{"compound": "MgZn3O4", "space_group": "Amm2", "system": "-1.2% uniaxial strain along [010]", "experimental value": "Mg0.25Zn0.75O (alloy, wurtzite, P63mc): band gap 3.8 eV (film, 300 K, optical absorption)", "method": "HSE06@PBE", "calculated band gap [eV]": 3.0}
{"compound": "CuZnO₂", "space_group": "P3m1, No. 156", "method": "r²SCAN", "remark": "without LO-TO splitting", "highest zone-center phonon frequency [cm-1]": 489}